Task: estimate the EAM (force field) result for Mo2Ag2Cu (space group I4mm) (remark: doubtful: it relaxed to a cell whose proportions differ from the given one's by over 8%).
Answer: volume 16.4 Å³/atom

In the lab, K4BeAs2 (R-3m) shows a volume of 34.33 Å³/atom (diffraction).
Task: estimate the GGA-PBEsol result for K4BeAs2 (space group R-3m, #166).
Answer: volume 33.5 Å³/atom

Q: What does rVV10 give for Hf2TiSe6 (space group R-3, #148) ((0001)-plane biaxial strain: +3%)?
A: The volume is 25.7 Å³/atom.

In the lab, unstrained Ag (Fm-3m) shows a volume of 17.05 Å³/atom (293 K, diffraction).
Task: estimate the WC result for silver (uniaxial strain ε = +0.8% along [111]).
Answer: volume 16.9 Å³/atom

In the lab, unstrained Mg3BN3 (P63/mmc) shows a volume of 12.46 Å³/atom (diffraction).
Task: estimate the MS1 result for magnesium boron nitride (space group P4/mmm, #123) (uniaxial strain ε = +2.4% along [110]).
Answer: volume 10.8 Å³/atom

Q: What does r²SCAN give for Au3Cu2In (space group P-6m2, #187)?
A: The volume is 16.5 Å³/atom.

Q: What does MACE-MPA-0 (machine-learned potential) give for ZnCdAl4O8 (space group C2/m)?
A: The volume is 10.4 Å³/atom.

Q: What does r²SCAN give for SbBN2 (space group P-4m2, #115)?
A: The volume is 10.4 Å³/atom.

Task: estimate the r2SCAN+rVV10 result for Ru2Pd4NiPtGe4 (space group I-42m, #121).
Answer: volume 14.9 Å³/atom

Q: What does PBEsol+D3(BJ) give for ordered K0.5Rb0.5MgAgTe2 (space group C222, #21)?
A: The volume is 28.1 Å³/atom.

Task: estimate the OFR2 result for Al3N2As (space group P3m1, #156).
Answer: volume 13.7 Å³/atom

Task: estimate the HSE06+D3(BJ) result for TiPtS2Se2 (space group P-3m1, #164) (1.5 GPa).
Answer: volume 18.4 Å³/atom

Task: estimate the GGA-PBEsol result for TiTaW2Mo4 (space group P4/mmm, #123).
Answer: volume 15.6 Å³/atom

Task: estimate the optB88-vdW result for HfZr2S4Se2 (space group P-3m1, #164).
Answer: volume 23.4 Å³/atom

As measured, unstrained PdTe2 (P-3m1) has a volume of 23.90 Å³/atom (113 K, diffraction).
Task: estimate the GGA-PBEsol result for 1T-palladium ditelluride (uniaxial strain ε = +2% along [11-20]).
Answer: volume 24.0 Å³/atom

Q: What does SG4 give for ordered In0.5Ga0.5P0.75Sb0.25 (space group Cmm2, #35)?
A: The volume is 24.5 Å³/atom.